formula & space group & case & functional & remark & result & measured \\
\hline
Ca$_{4}$Ag$_{3}$Ge & No. 166 & +1.6% uniaxial strain parallel to [11$\bar{2}$0] & DFT (r2SCAN) & - & average volume per atom 24.8 Å^3/atom & - \\
C7H4BrNS & P2_1 & - & rVV10 & - & Voigt–Reuss–Hill shear modulus 4.28 GPa; VRH Young's modulus 11.53 GPa; ν$_{H}$ 0.348 & - \\
Nb$_{5}$Ni$_{2}$ & No. 139 & P = 4 GPa & DFT-PBEsol & - & average volume per atom 15.3 Å^3/atom & - \\
Cd3ZnS3Te & P3m1 & - & SG4 & - & ΔH$_{f}$ -0.47 eV per atom & - \\
In$_{5}$Ga$_{3}$Te$_{4}$Se$_{4}$ & No. 156 & -1.5% (0001) biaxial strain & r²SCAN+D3(BJ) & - & E$_{strain}$ 3.739 meV per atom; mean in-plane normal stress in the tension-positive convention -1.296 GPa & - \\
Co$_{2}$AuCuSn$_{4}$ & No. 164 & - & LDA (VWN) & - & computed band-gap energy 0.00 eV & - \\
SrCoGaO$_{6}$ & No. 163 & - & DFT (r2SCAN) & - & ρ 4.435 g/cm3; average nearest-neighbour interatomic distance 1.910 Å; cell parameter a 5.018 Å; lattice parameter c 10.72 Å & - \\
CaGaAlSe$_{2}$TeS & No. 1 & - & hybrid DFT (HSE06) & - & computed smallest valence-to-conduction band gap at the same k-point 2.977 eV & - \\
MgVO3 & Cmcm & - & SevenNet-0 (machine-learned potential) & without LO-TO splitting & highest optical phonon frequency at Γ 932 cm⁻¹ & - \\
KReBr$_{6}$ & No. 148 & -3% (0001) biaxial strain & DFT (r2SCAN) & - & cell parameter a 6.776 Å; lattice parameter c 19.47 Å; ρ 4.535 g/cm3; average nearest-neighbour interatomic distance 2.581 Å; shortest bond length from Br to its first coordination sphere 2.479 Å; longest Br–neighbour distance in the first coordination sphere 2.479 Å & - \\
HgBe$_{3}$S$_{3}$Te & No. 156 & - & DFT (r2SCAN) & - & average volume per atom 19.1 Å^3/atom & - \\
cubic V$_{4}$GaS$_{8}$ & - & -0.75% (001) biaxial strain & DFT-PBEsol & - & computed band-gap energy 0.00 eV & unstrained V4GaS8 (cubic lacunar spinel, F-43m): band gap 0.26 eV (single crystal, 300 K, infrared reflectivity) \\
Pd$_{8}$SbP$_{2}$ & No. 12 & +1.5% (100) biaxial strain & BEEF-vdW & - & density of states N(E) averaged over approximately E$_{F}$ ± 0.4 eV 0.414 states/eV per atom & - \\
La$_{4}$SnSbTe$_{2}$ & No. 10 & - & DFT-PBEsol & - & Debye temperature from elastic constants 219.7 K & - \\
WAlO4 & C2/m & - & DFT (r2SCAN) & - & density of states N(E) averaged over approximately E$_{F}$ ± 0.4 eV 0.367 states/eV per atom; total-energy difference E − E(ordered P21/c) 24.80 meV per atom & - \\
plutonium trichloride (PuCl$_{3}$) & No. 194 & - & DFT-PBEsol & - & ρ 6.625 g/cm3; average nearest-neighbour interatomic distance 2.798 Å; cell parameter a 4.876 Å; lattice parameter c 8.530 Å; first-shell ⟨d⟩ at the Cl site 3.089 Å & PuCl3 (P63/m): density 5.7 g/cm³ (298 K, X-ray) \\
Ti$_{2}$Ta$_{2}$Nb$_{2}$C$_{3}$ & No. 12 & -0.75% uniaxial strain parallel to [100] & SevenNet-0 (machine-learned potential) & - & E$_{strain}$ 0.367 meV per atom; axial stress under uniaxial loading (tensile positive) -1.115 GPa & - \\
Co$_{2}$HfZr$_{2}$S$_{8}$ & No. 12 & at the lattice parameters of Mn$_{2}$HfZr$_{2}$S$_{8}$ & HSE03 & - & highest spin magnetic moment among all atomic sites 1.038 Bohr magnetons & - \\
C$_{14}$H$_{8}$O$_{2}$ & No. 14 & P = 1 GPa & DFT (r2SCAN) & - & m$_{e}$* 2.69 m_0 & - \\
MgPb$_{2}$Sn$_{2}$S$_{5}$ & No. 160 & - & PET-OMAD-S (machine-learned potential) & - & average volume per atom 23.2 Å^3/atom & - \\
SnSiC$_{2}$ & No. 160 & at the lattice parameters of GeSiC$_{2}$ & SCAN & - & density of states N(E) averaged over approximately E$_{F}$ ± 0.2 eV 0.093 states/eV per atom & - \\
Ba$_{6}$InAu & No. 139 & - & WC & - & density of states N(E) averaged over approximately E$_{F}$ ± 0.2 eV 1.046 states/eV per atom & - \\
In$_{2}$AlGaSe$_{4}$ & No. 1 & -1.6% (010) biaxial strain & DFT-PBEsol & - & m$_{e}$* 0.18 m_0 & - \\
InAl$_{2}$B$_{2}$BiSb$_{4}$ & No. 44 & shear strain of +0.75% between the [001] and [100] directions & DFT (r2SCAN) & - & computed band-gap energy 0.00 eV & - \\